DFT-PBE predicts that a (101) slab of Ni$_{2}$B (space group #140) (6.5 Å thick film) has a workfunction of 4.85 eV.
DFT-r2SCAN predicts that fcc Co has a D(E) averaged from about 0.4 eV below to about 0.4 eV above E$_{F}$ of 0.721 states/eV per atom, a DOS spin polarization near E$_{F}$ of -63.52 % and a largest local magnetic moment (spin contribution) of 1.962 μ_B. In the lab, Co (cubic close-packed (fcc), nanocrystalline, Fm-3m) shows an ordered moment of 1.8 μB (film, 21.6 nm, for Co, 300 K, SQUID magnetometry).
DFT (LDA) gives a (001) slab of pyrite PdSe$_{2}$ (6.3 Å thick film) a workfunction of 5.26 eV. In experiments on PdSe2 (puckered pentagonal layered, Pbca), the work function is 4.88 eV (film, 20 layers, Kelvin probe force microscopy).
BLYP predicts that a (0001) slab of covellite CuS (22.0 Å thick film) has a D(E) averaged from about 0.2 eV below to about 0.2 eV above E$_{F}$ of 0.282 states/eV per atom.
DFT-r2SCAN gives a (010) slab of orthorhombic KCNS (6.6 Å thick film) an electron affinity (EA) of 1.51 eV.
PET-OMat-S (machine-learned potential) gives NbWSi$_{4}$ (space group #12) an E$_{f}$ of -0.39 eV per atom.
DFT-PBE predicts that the (11-20) surface of RuIr (space group P-6m2) (6.8 Å film) (remark: doubtful: it includes the strain energy of another functional's geometry) has a surface energy of 3.35 J/m2.
HSE06@PBE gives Na substituting for Li in Li6MgCl8 (space group I4/mmm) (1 in 12) a calculated max. energy gap near E$_{F}$ of 7.442 eV and a calculated gap between the highest occupied and lowest unoccupied levels of 7.442 eV.
MACE-MPA-0 (machine-learned potential) gives a (100) slab of ordered W$_{0.5}$Mo$_{0.5}$Si$_{2}$ (space group #65) (11.4 Å thick film) a surface energy of 2.06 J/m2.
DFT (LDA) gives a (110) slab of Al$_{2}$CoCu (space group #123) (4.0 Å thick film) a calculated energy gap of 0.00 eV.
SevenNet-0 (machine-learned potential) gives a neutral Ga vacancy (site 3 of 4) in InGa4Sb5 (space group Cm) (30-atom cell, from the pure elements) an E$_{f}$ of 1.34 eV.
MACE-MPA-0+D3(BJ) (machine-learned potential) gives a (010) slab of ordered Hf$_{0.5}$Ti$_{0.5}$O$_{2}$ (space group #18) (10.1 Å thick film) a surface energy of 1.38 J/m2.
DFT-PBEsol predicts that NaLiGeTeO6 (space group R3) has an elastic constant C$_{44}$ of 16.19 GPa, an ω$_{max}$(Γ) of the simulation cell of 693.3 1/cm, a mixing energy relative to Na$_{2}$GeTeO$_{6}$ and Li$_{2}$GeTeO$_{6}$ in the R3 structure of 10.37 meV/atom, a ν$_{VRH}$ of 0.227, a polycrystalline longitudinal sound velocity of 4.608 km s⁻¹ and a v$_{t}$ (polycrystal) of 2.738 km s⁻¹.
DFT-r2SCAN predicts that La2Ni2Pd2Zn3Ge3 (space group P-3m1) has a D(E) averaged from about 0.4 eV below to about 0.4 eV above E$_{F}$ of 0.466 states/eV per atom.
r2SCAN+rVV10 predicts that the (11-20) surface of FePdSi4 (space group R-3m) (3.8 Å film) has a D(E) averaged from about 0.2 eV below to about 0.2 eV above E$_{F}$ of 0.428 states/eV per atom, a DOS spin polarization near E$_{F}$ of -15.16 % and a largest local magnetic moment (spin contribution) of 1.617 μ_B.
DFT (LDA) gives a neutral N vacancy (V$_{\mathrm{N}}$) (site 4 of 4) in Mg$_{2}$GeSiN$_{4}$ (space group #7) (supercell of 32 atoms) a calculated max. energy gap near E$_{F}$ of 1.991 eV and a calculated gap between the highest occupied and lowest unoccupied levels of 0.095 eV.
AM05 gives the (10-10) surface of WN (space group P63mc) (10.0 Å film) (remark: doubtful: the cells may differ in a second way, such as a distortion that only some of them made, so their differences needn't come from the stated change) a workfunction of 4.86 eV. In the lab, WN (phase not stated) shows a work function of 5 eV.
DFT-PBEsol gives a neutral Sc-on-Pt antisite in CaScPt4 (space group F-43m) (24-atom cell, from the pure elements) an E$_{f}$ of -0.26 eV.
DFT-PBEsol predicts that a (010) surface slab of TiSi (about 8 Å thick, with zirconium in place of the outermost titanium) has a workfunction of 3.38 eV.
DFT-PBEsol predicts that a (11$\bar{2}$0) slab of MoSiC$_{2}$ (space group #186) (7.7 Å thick film) has a workfunction of 4.68 eV.
PBEsol+D3(BJ) gives a Hg dopant on a Ga site (Hg$_{\mathrm{Ga}}$) in β-GaS (space group #194) (with 25% mercury) (remark: doubtful) a calculated max. energy gap near E$_{F}$ of 1.012 eV. Measurements on undoped GaS (P63/mmc) find a band gap of 2.5 eV.
DFT-PBE predicts that neutral antisite Mo on the W sublattice (Mo$_{\mathrm{W}}$) in ordered W$_{0.5}$Mo$_{0.5}$N (space group #194) (biaxial ε$_{∥}$ = +0.75%, (0001) plane in the ordered lattice's basis, cell size 32 atoms) has a D(E) averaged from about 0.4 eV below to about 0.4 eV above E$_{F}$ of 0.428 states/eV per atom.
PBE0@PBE gives a (110) slab of Pb$_{6}$S$_{3}$SeTe$_{2}$ (space group #10) (11.5 Å thick film) a calculated minimum direct band gap of 1.686 eV.
DFT-r2SCAN predicts that Br substituting for Te in a sheet of In2TeSe (1 in 9) (remark: doubtful) has a workfunction of 3.58 eV.
BLYP+D3(BJ) predicts that a (010) slab of CuTe$_{2}$Br (space group #14) (4.8 Å thick film) has a VBM depth below vacuum of 5.17 eV.
revPBE gives the (0001) surface of Hf (space group P6/mmm) (7.1 Å film) a D(E) averaged from about 0.2 eV below to about 0.2 eV above E$_{F}$ of 0.898 states/eV per atom.
revPBE predicts that a (110) slab of ordered Sc$_{0.8}$In$_{0.2}$N (space group #139) (6.8 Å thick film) has an electron affinity (EA) of 2.47 eV.
DFT-r2SCAN gives Ge substituting for Si (next to 2 Ni, 1 Pd and 4 Pt) in Pt3Pd2Ni3Si4 (space group Pm) (1 in 8) a D(E) averaged from about 0.4 eV below to about 0.4 eV above E$_{F}$ of 0.194 states/eV per atom.
DFT-PBEsol gives a (11$\bar{2}$0) slab of TiAl (space group #187) (10.1 Å thick film) (remark: doubtful: it includes the strain energy of another functional's geometry) a surface energy of 1.74 J/m2.
DFT-PBEsol predicts that MnP-type PdSi (space group #62) has a cell parameter a of 5.544 Å, a b lattice parameter of 3.451 Å and a cell parameter along the c axis of 6.075 Å. In experiments on it, a = 5.617, b = 3.391, c = 6.153 Å (diffraction, on the paper's own axes).
PET-OMat-S (machine-learned potential) gives neutral H in an interstitial position (H$_{\mathrm{i}}$) in Pd$_{2}$Si (space group #157) (27-atom supercell, Pd-rich conditions) an E$_{f}$ of 0.74 eV.
RPBE gives neutral antisite Sn on the In sublattice (Sn$_{\mathrm{In}}$) in Nb$_{6}$InSn (space group #200) (supercell of 32 atoms) (remark: doubtful) a D(E) averaged from about 0.4 eV below to about 0.4 eV above E$_{F}$ of 1.165 states/eV per atom.